Calculated properties

crystal  symmetry  observed  theory  result
monoclinic Ba3BeMn2O6  C2  -  a learned potential, on a structure that the potential relaxed and DFT didn't  volume by a learned potential, on a structure that it relaxed and DFT didn't 15.87 Å³ per atom; formation energy by a learned potential, on a structure that it relaxed and DFT didn't -2.639 eV per atom; energy above rivals by a learned potential, on a structure that it relaxed and DFT didn't 29 meV per atom
KCaInAs2  I-4m2  -  HSEsol  computed least direct gap 1.11 eV; density 3.86 g/cm³; energy above competing phases 101 meV/atom
orthorhombic RbInH2  Cmcm  -  DFT (r2SCAN)  density 3.53 g/cm³; energy above competing phases -41 meV/atom; cohesive energy 2.19 eV/atom
triclinic thallium(I) difluorophosphate  P-1  -  rev-vdW-DF2  net magnetic moment 0.00 μB/atom
TlCo2SbO6  P312  -  DFT (r2SCAN)  density 6.09 g/cm³; energy above competing phases 29 meV/atom; cohesive energy 4.44 eV/atom
Nb2O2BrF5  P1  -  r2SCAN+rVV10  density 3.71 g/cm³; energy above competing phases 42 meV/atom; cohesive energy 5.47 eV/atom
orthorhombic KCdHfF7  Cmcm  -  r2SCAN+rVV10  net magnetic moment 0.00 μB/atom
AlB2-type niobium diboride  P6/mmm  Young's modulus 539 GPa (powder)  DFT (PBE)  shear modulus 203 GPa; Young's modulus 494 GPa
monoclinic P14S6  Cm  -  r2SCAN+D4  formation energy -0.07 eV/atom
CsPaSe3  P63/mmc  -  hybrid DFT (HSE06)  computed band gap 1.42 eV
tetragonal Mg8Mn2Ge5  I4/m  -  r2SCAN+rVV10  net magnetic moment 0.00 μB/atom
rhombohedral KNaSeF6  R3  -  DFT (r2SCAN)  volume 16.3 Å³/atom
cubic caesium telluride  Fm-3m  Cs2Te (Pnma): band gap 3.3 eV  hybrid DFT (HSE06)  computed least direct gap 3.10 eV
orthorhombic NaB3CN2  Cmcm  -  DFT (r2SCAN)  density 2.03 g/cm³; cohesive energy 6.15 eV/atom
Sr2Co2NiSi5  P4mm  -  DFT (r2SCAN)  formation energy -0.38 eV/atom
trigonal sodium cyanate  P31  -  DFT (PBE)  net magnetic moment 0.00 μB/atom
BeMnF4  I41/amd  -  r2SCAN+U  mean linear thermal expansion at 300 K in the full quasi-harmonic approximation by r2SCAN+U 10.5 10⁻⁶/K; share of the other modes' expansion at 300 K that stiffening modes cancel, by r2SCAN+U 9 %
zinc-blende ZnSe  F-43m  band gap 2.67 eV (zincblende)  G₀W₀@r2SCAN  least direct gap by G0W0 from r2SCAN 2.83 eV; excess of the least direct gap over the band gap by G0W0 from r2SCAN 0.00 eV
rhombohedral lead indium tantalate  R3  -  r2SCANh  formation energy -2.07 eV/atom
ZrGe2  Cmcm  -  DFT (PBE)  bulk modulus 109 GPa
tetragonal MnSbO4  I41/a  -  r2SCAN+rVV10  volume 11.1 Å³/atom
hexagonal KRh6Sn4  P-6m2  -  DFT (r2SCAN)  formation energy -0.33 eV/atom
tetragonal Li2RhPb  P4/nmm  -  DFT (r2SCAN)  net magnetic moment 0.00 μB/atom
RbBF4  Pnma  -  DFT (r2SCAN)  computed band gap 8.95 eV